elemental tin (Sn) (space group Cmcm), -3% biaxial strain in the (001) plane by GGA-PBEsol → volume 36.3 Å³ per atom; vs expt.: unstrained Sn (I41/amd): volume = 27.06 Å³/atom (298 K, diffraction)
MnFe14Co (space group Cmmm), -1% uniaxial strain along [100] by MEAM (force field) → volume 11.7 Å³ per atom
intermetallic Nb$_2$Co$_2$GaBi (space group I$\bar{4}$2d) by r2SCAN+rVV10 → volume 16.8 Å³ per atom
Cu$_7$MgS$_5$Se$_3$ (space group P3m1) by SevenNet-0 (machine-learned potential) → volume 19.4 Å³ per atom
CaGe$_2$O$_8$Pb$_3$ (space group C2) by r2SCAN+SOC → volume 15.3 Å³ per atom
Ca$_2$CrP$_3$ (calcium chromium phosphide) (space group P$\bar{1}$), -3% biaxial strain in the (001) plane by PET-OMAD-S (machine-learned potential) → volume 18.1 Å³ per atom
AlAu$_2$BSe$_4$ (space group I$\bar{4}$) by PBEsol+D3 → volume 20.6 Å³ per atom
Al$_4$CdSb$_4$Te (space group R3m) by PET-OMAD-S (machine-learned potential) → volume 30.0 Å³ per atom